Calculated properties

BaAl2Se4 [Ama2]
functional: r2SCAN+D4
volume: 29.9 Å³/atom

RuWO4 [I41md]
functional: r2SCAN meta-GGA
calculated band gap: 0.23 eV

ScPdAg [Cmcm, #63]
functional: HSE06 hybrid DFT
bulk modulus: 106 GPa

Ag2InBiCl6 [R3]
functional: DFT (PBEsol)
formation energy: -0.75 eV/atom

Sn3Se2 [I4/mmm, #139]
functional: BEEF-vdW
volume: 29.7 Å³/atom

TiNiGe [Pnma, #62], +0.75% biaxial strain parallel to (001)
functional: PET-OMat-S+D3(BJ) (machine-learned potential)
lowest optical phonon at the zone centre (negative if imaginary): 104.0 cm⁻¹

SnSi3CGe3 [P3m1]
functional: HSE06 hybrid DFT
lowest optical phonon at the zone centre (negative if imaginary): 62.53 cm⁻¹

wurtzite SiC, +1.5% biaxial strain parallel to (11-20)
functional: DFT (PBEsol)
volume: 10.7 Å³/atom
measured: unstrained SiC (P63mc): volume = 10.34 Å³/atom (diffraction)

Au4Si [I-42m]
functional: PET-OMat-S (machine-learned potential)
remark: without LO-TO splitting
highest zone-center phonon: 297 cm-1

BaSrHgSb2 [Cmc21]
functional: DFT (PBEsol)
volume: 33.9 Å³/atom

Sb4O2S2TeSe [Cm], -1% uniaxial strain along [010]
functional: r2SCAN+D3(BJ)
longest distance from S to its first shell of neighbours: 2.438 Å
mean transverse strain: 0.176 %

CaNi4O8 [R-3m, #166]
functional: r2SCAN meta-GGA
largest spin moment on one atom: 1.686 μB

KSeO2F [P21/m, #11], uniaxial strain ε = +0.8% along [100]
functional: MACE-MPA-0 (machine-learned potential)
volume: 20.8 Å³/atom

BaIrZnIn [R3m, #160]
functional: r2SCAN meta-GGA
density: 8.090 g/cm³
mean distance to the nearest neighbour: 2.847 Å
lattice constant a: 4.457 Å
lattice constant c: 18.25 Å
mean distance from the Ir site to its 6 nearest neighbours: 2.677 Å

NaCaLaBr6 [P3]
functional: r2SCAN meta-GGA
remark: without LO-TO splitting
highest zone-center phonon: 149 cm-1

Sr2AuP [R3m, #160]
functional: DFT-LDA
remark: doubtful: it includes the strain energy of another functional's geometry
formation energy: -0.80 eV/atom

KYS2 [P-3m1, #164]
functional: HISS
calculated band gap: 3.92 eV
measured: KYS2 (R-3m): optical gap = 4.01 eV (at room temperature, from photoluminescence excitation spectra, on an Eu-doped single crystal)

PtAl5 [I4/mcm, #140]
functional: DFT (PBEsol)
volume: 16.7 Å³/atom

TaRu2Sb [P4/mmm, #123]
functional: HSE06 hybrid DFT
calculated band gap: 0.00 eV

SrCaSn2N4 [P4mm]
functional: DFT (PBEsol)
remark: doubtful
mean electronic relative permittivity: 6.961
long-wavelength refractive index (mean over directions): 2.638

Rh4NiIrAl6 [I4/mmm, #139]
functional: TPSS
remark: doubtful: it includes the strain energy of another functional's geometry
formation energy: -0.98 eV/atom

ordered Ti0.25Hf0.75 [P4/mmm, #123]
functional: MACE-MPA-0 (machine-learned potential)
volume: 21.4 Å³/atom

K2NaInI4 [P2/m, #10]
functional: r2SCAN+rVV10
electron effective mass: 0.51 m_e

Ti3VC2P2 [P3m1, #156]
functional: DFT (PBEsol)
elastic constant C33: 384.7 GPa
elastic constant C44: 203.5 GPa
Poisson's ratio (Hill average): 0.258
longitudinal speed of sound in a polycrystal: 8.695 km/s
transverse speed of sound in a polycrystal: 4.965 km/s
elastic Debye temperature: 720.9 K